First-principles data

Within DFT-HSE06, a free-standing 2D crystal of 2H graphite (carbon) (1 layer) (remark: doubtful) is found to have a work function of 4.29 eV. Experiment gives C (graphene, P63/mmc) a work function of 4.34 eV (monolayer, film).
Within DFT-PBE, InMg5(10-10) (space group P-62m) (9.6 Å film) is found to have a work function of 3.50 eV.